Calculated properties

When Ag<sub>2</sub>ZnSnSeTe<sub>3</sub> (space group Cm) is calculated with MACE-MPA-0 (machine-learned potential), the lowest Γ-point phonon frequency excluding acoustic modes (imaginary reported as negative) is 35.52 1/cm.
When Sb4N6Se (space group Pnnm) is calculated with r2SCAN meta-GGA, the hole conductivity effective mass (directional harmonic mean) is 1.847 mₑ.
We ran DFT (PBEsol) on Zr3Ti3GaBi2 (space group P-62m) (+2.4% biaxial strain in the (0001) plane) and found that its average volume per atom is 20.6 Å³/atom.
We ran HSE06 hybrid DFT on SrPtS<sub>2</sub>O (space group Cmcm) and found that its theoretical energy gap is 1.33 eV.
We ran MACE-MPA-0 (machine-learned potential) on MnZn<sub>3</sub>Pt<sub>12</sub> (space group Im-3m) and found that its Voigt–Reuss–Hill shear modulus is 70.24 GPa, its E<sub>VRH</sub> is 189.4 GPa, its elastic stiffness coefficient c<sub>11</sub> is 266.5 GPa, its elastic stiffness coefficient c<sub>12</sub> is 179.0 GPa, its elastic stiffness coefficient c<sub>44</sub> is 96.50 GPa and its isotropic Poisson ratio (VRH) is 0.348.
When Co2PdSi2 (space group P3m1) (on the lattice of Co2NiSi2) is calculated with r2SCAN meta-GGA, the DOS within ~0.2 eV of E<sub>F</sub> is 0.580 states/eV per atom, the spin polarisation near the Fermi level is -39.11 % and the largest on-site spin moment is 2.075 μB.
We ran HSE06 hybrid DFT on CaPb<sub>3</sub> (space group Pm-3m) and found that its average volume per atom is 29.7 Å³/atom. Experimentally, it has a volume of 29.25 Å³/atom (diffraction).
When monoclinic BaBiO3 (space group C2/m) (at 3 GPa) is calculated with r2SCAN+SOC, the theoretical smallest direct gap is 1.471 eV.